{"formula": "MnP-type nickel monosilicide", "sg": "Pnma, No. 62", "case": "-0.8% (010) biaxial strain", "xc": "PBEsol", "remark": "doubtful", "energy relative to the unstrained cell [meV/atom]": 0.831}
{"formula": "In2Te3", "sg": "P3m1", "xc": "LDA (VWN)", "density of states within about 0.2 eV of the Fermi level [states/eV per atom]": 0.380}
{"formula": "ScBi2FeO6", "sg": "R3, No. 146", "case": "(0001)-plane biaxial strain: +2%, cell clamped out of plane", "xc": "PBEsol", "remark": "not the ground state; doubtful", "mean electron mass [m_e]": 3.52}
{"formula": "tungsten telluride", "case": "freestanding sheet, under an in-plane biaxial strain of +0.5%", "xc": "PBE", "calculated smallest direct gap [eV]": 1.174}
{"formula": "zinc-blende GaAs", "sg": "F-43m", "measured": "band gap 1.43 eV (sphalerite, at Γ)", "xc": "PBE+D3(BJ)", "calculated band gap [eV]": 0.31}
{"formula": "barium orthostannate", "sg": "Pnma, No. 62", "xc": "PBEsol", "calculated smallest direct gap [eV]": 2.885}
{"formula": "21R-SiC", "sg": "R3m", "case": "+1.5% uniaxial strain along [0001]", "measured": "unstrained SiC (P3m1): volume 10.34 Å³/atom (diffraction)", "xc": "Tersoff (force field)", "volume [Å³/atom]": 10.2}
{"formula": "Au2Al", "sg": "P63/mmc, No. 194", "measured": "Au2Al (γ): formation enthalpy -104.7 kJ/mol", "xc": "SevenNet-l3i5 (machine-learned potential)", "energy of formation [eV/atom]": -0.31}
{"formula": "HCrSe2", "sg": "Cmcm, No. 63", "xc": "PET-OMat-S (machine-learned potential)", "volume [Å³/atom]": 19.0}
{"formula": "aluminium niobate", "sg": "P-4m2, No. 115", "xc": "SevenNet-0 (machine-learned potential)", "volume [Å³/atom]": 10.1}
{"formula": "SnGe2Te3", "sg": "P-3m1, No. 164", "xc": "r²SCAN", "volume [Å³/atom]": 28.4}
{"formula": "wurtzite BAs", "sg": "P63mc", "measured": "BAs (zinc blende, F-43m): highest zone-centre phonon 698 cm⁻¹ (single crystal, 294 K, Raman spectroscopy)", "xc": "GFN1-xTB (tight binding)", "remark": "without LO-TO splitting", "top optical phonon [cm-1]": 710}